Calculated properties

Hf2WTiO8 (space group C2/m), +1.6% biaxial strain in the (010) plane, other dimensions held by DFT-PBE => mean distance to the nearest neighbour 2.040 Å, shortest distance from Hf to its first shell of neighbours 2.076 Å, longest distance from Hf to its first shell of neighbours 2.146 Å
ordered InP0.5As0.5 (space group P-4m2, No. 115), [001], [100] shear strain component = +4.5% by DFT-HSE06 (remark: doubtful: the step to a band edge, which was taken from another method's bands, may not hold here) => calculated band gap 0.46 eV
elemental bismuth (Bi) (space group Fmmm, No. 69) by PBE+D3(BJ) => calculated band gap 0.00 eV; vs lab value: Bi (phase not stated): band gap = 0.8 eV (monolayer, planar honeycomb bonded to SiC(0001), topologically nontrivial gap)
Fe-Pt-Pd compound Fe9Pt2Pd (space group P4/mmm, No. 123) by EAM (force field) => lowest optical phonon at the zone centre (negative if imaginary) 73.37 cm⁻¹
ordered Hf0.5Zr0.5O2 (space group P-4m2, No. 115), at 12 gigapascals by PET-OMat-S (machine-learned potential) => lowest optical phonon at the zone centre (negative if imaginary) 126.6 cm⁻¹
Pb4SSe3 (space group Pmm2) by r²SCAN+rVV10 (remark: doubtful) => mean electron effective mass 0.15 m_e
copper silver chloride CuAgCl2 (space group P4/mmm, No. 123) by MACE-MPA-0+D3(BJ) (machine-learned potential) => formation energy -0.39 eV/atom
rock-salt indium mononitride (space group Fm-3m, No. 225) by DFT (LDA) => density of states at the Fermi level 0.024 states/eV per atom
magnesium monoxide (MgO) (space group Fm-3m, No. 225), biaxially strained by -1.2% in the (001) plane by PET-OMAD-S+D3(BJ) (machine-learned potential) => energy relative to the unstrained cell 3.074 meV/atom, mean in-plane stress, positive in tension -4.593 GPa
ScGa2AlO6 (space group R3), -2.25% biaxial strain in the (0001) plane by DFT-PBE => hole mass (harmonic mean over directions) 2.041 m_e
ScSbSeTe2, sheet by DFT-PBE (remark: doubtful) => ionization energy 5.79 eV
ordered In0.5Ga0.5P0.5Sb0.5 (space group Cm, No. 8) by rVV10 (remark: doubtful) => density of states within about 0.2 eV of the Fermi level 0.099 states/eV per atom
aluminium orthophosphate (AlPO4) (space group I-4, No. 82), (001) in-plane biaxial strain of +2%, no out-of-plane cell relaxation by DFT-r2SCAN => lowest optical phonon at the zone centre (negative if imaginary) 110.2 cm⁻¹, mean electronic relative permittivity 2.053, long-wavelength refractive index (mean over directions) 1.433, birefringence (extraordinary less ordinary index) 0.000; vs lab value: unstrained AlPO4 (P3221): electronic permittivity = 2.35 (along c, optical value quoted from Weber's handbook); unstrained AlPO4 (berlinite, P3121): refractive index = 1.524 (mean of ordinary and extraordinary indices, wavelength not clearly stated)
ReO3-type tungstia, (001) in-plane biaxial strain of +3%, no out-of-plane cell relaxation by DFT-PBE => energy relative to the unstrained cell 45.96 meV/atom, mean in-plane stress, positive in tension 16.22 GPa
Na6SiWO8 (space group P2) by DFT-PBEsol => volume 11.7 Å³/atom
lanthanum titanium tantalum oxide LaTiTaO6 (space group P312, No. 149) by DFT-PBE => lowest optical phonon at the zone centre (negative if imaginary) -35.87 cm⁻¹, mean electronic relative permittivity 4.934, long-wavelength refractive index (mean over directions) 2.221, birefringence (extraordinary less ordinary index) -0.246
ordered Sn0.5Si0.5O2 (space group Cmmm, No. 65), biaxially strained by +0.75% in the (010) plane by DFT-PBEsol => longest distance from Sn to its first shell of neighbours 2.077 Å, strain normal to the (010) plane -0.168 %
WMoCo6 (space group P-6m2) by PET-OMat-S (machine-learned potential) (remark: without LO-TO splitting) => highest zone-center phonon frequency 292 cm-1
MoSTe (space group P3m1, No. 156), (0001) in-plane biaxial strain of +2%, no out-of-plane cell relaxation by DFT-HSE06 (remark: doubtful: the step to a band edge, which was taken from another method's bands, may not hold here) => calculated band gap 0.00 eV
copper lead oxide Cu3PbO4 (space group Cm, No. 8), lattice parameters set to Sn3PbO4 values by DFT (LDA) => calculated band gap 0.00 eV
Ni6BSi2 (space group P-62m, No. 189), (0001) in-plane biaxial strain of +1%, no out-of-plane cell relaxation by DFT-PBE => mean distance to the nearest neighbour 2.251 Å, shortest distance from Ni to its first shell of neighbours 2.079 Å, longest distance from Ni to its first shell of neighbours 2.855 Å
Na4MnN2S (space group P4/mmm, No. 123), at 4.5 gigapascals by DFT-PBEsol => volume 14.1 Å³/atom
Na2Sb2TeSe3 (space group Pm), -1% biaxial strain in the (001) plane by DFT-PBEsol (remark: without LO-TO splitting) => highest zone-center phonon frequency 191 cm-1
YFO (YFeO3) (space group Pm-3m, No. 221) by DFT-HSE06 => largest spin moment on one atom 3.967 μB